strontium dinitrate (Sr(NO3)2) (space group Fdd2)
functional: r2SCAN meta-GGA
pressure derivative of the band gap: -8.0 meV/GPa
calculated change in band gap per unit volumetric strain: 0.29 eV
calculated direct-gap volume deformation potential a_V: 0.30 eV
bulk modulus (K): 35.9 GPa
measured: Sr(NO3)2 (Pa-3): bulk modulus = 33.66 GPa (293 K, from ultrasonic elastic constants)

Na2YbC2O6F (space group C2/c)
functional: r²SCAN shifted to the HSE06 gap
photon energy at which the direct absorption coefficient reaches 1 μm⁻¹: 4.15 eV
calculated E_onset − E_g: 0.00 eV
photon energy at which the direct absorption coefficient reaches 10 μm⁻¹: 4.15 eV
direct contribution to the absorption coefficient at 589 nm: 0.00 per μm
η_max of an ideal 0.5 μm thick solar cell (direct transitions only): 0.0 %

C16H16F3NO4 (space group P-1)
functional: r²SCAN+rVV10
calculated minimum direct band gap: 2.81 eV

Bi4Rh3Ca2 (space group Fmmm)
functional: r2SCAN meta-GGA
enthalpy of formation: -0.45 eV atom⁻¹